DFT results

Compound; Space group; Case; lab value; Theory; Volume [Å³ per atom]
γ-Zn₃P₂O₈; P2₁/c, no. 14; -1% uniaxial strain along [010]; unstrained Zn3P2O8 (C2/c): volume 12.80 Å³/atom (diffraction); GGA-PBEsol; 12